* Rb2CoS3 (space group C2/m), compare: mixture: PBE against the same mixture energy in PBE above the mixture of its competing phases 36 meV per atom
* BiOF (bismuthyl fluoride) (space group P6_3mc): r2SCAN formation energy -1.81 eV per atom
* PbI2 (space group C2): PBE density 5.21 g/cm³, energy above competing phases 81 meV/atom, cohesive energy 2.45 eV/atom [experiment: PbI2 (P-3m1): density = 6.16 g/cm³ (specific gravity), cohesive energy = 1.97 eV per atom]
* U2Ta6N9 (space group C2/m): r2SCAN volume 11.8 Å³ per atom
* KCaMn2O5 (space group P4/mmm): r2SCAN (remark: the magnetic order is undecided) largest atomic moment 2.88 μB, magnetisation 0.00 T, lead of parallel spins over the best other order -3.7 meV per magnetic atom
* Fe2CoPtN (space group P4/mmm): r2SCAN net magnetic moment 1.55 μB per atom
* Cs4PtCN2 (space group C2/m): r2SCAN volume 34.4 Å³ per atom
* RbICl (space group R-3): PBE formation energy -1.29 eV per atom
* Rb3BO3 (space group P63/m): PBE volume 27.7 Å³ per atom
* Ra3SnO4(O2) (space group Cmmm): HSE06 calculated band gap 3.40 eV
* Hg(CN)2 (space group I-42d): r2SCAN+D4 volume 20.2 Å³ per atom [experiment: volume = 20.64 Å³/atom (diffraction)]
* LiWN2 (space group R3m): r2SCAN volume 9.7 Å³ per atom
* double perovskite barium magnesium tungstate: PBE net magnetic moment 0.00 μB per atom
* Li2FeGeO4 (space group Pmn2_1), double counting: following, kelvin: 600: PBEsol+DMFT at 600 K, paramagnetic gap of the paramagnet by DMFT 2.6 eV, paramagnet's largest lasting local moment along one axis by DMFT 3.9 μB, largest instantaneous local moment along one axis by DMFT 3.87 μB
* Fe10Zn3Al3C2 (space group Pmm2): PBE calculated band gap 0.00 eV
* YScGe (space group Pnma): r2SCAN density 4.93 g/cm³, energy above competing phases -28 meV/atom, cohesive energy 4.86 eV/atom, states at Fermi level 0.44 per eV per atom
* BaMgAsF (space group P4/nmm): r2SCAN formation energy -2.32 eV per atom
* RhSbS (space group P2_13): r2SCAN density 7.63 g/cm³, energy above competing phases -130 meV/atom, cohesive energy 4.32 eV/atom [experiment: density = 7.79 g/cm³ (pyrite type, 298 K, ordered, X-ray density)]
* CsCdAuTe2 (space group Cmme): r2SCAN+rVV10 formation energy -0.69 eV per atom
* LiMnP (space group P4_2/mmc): HSE06+D3 net magnetic moment 0.00 μB per atom
* NiGa (space group P6/mmm): r2SCAN volume 13.9 Å³ per atom [experiment: NiGa (Pm-3m): volume = 12.02 Å³/atom (diffraction)]
* Hg3AsS4Cl (space group P6_3mc): HSE06 calculated least direct gap 2.72 eV
* LiAgCr2O4 (space group P-3m1): r2SCAN largest atomic moment 2.37 μB, magnetisation 0.00 T, lead of parallel spins over the best other order -36 meV per magnetic atom
* CaY2C (space group P-3m1): r2SCAN largest atomic moment 0.05 μB, magnetisation 0.06 T, size of the spin polarisation at Fermi level 14 %, lead of parallel spins over the best other order 19 meV per magnetic atom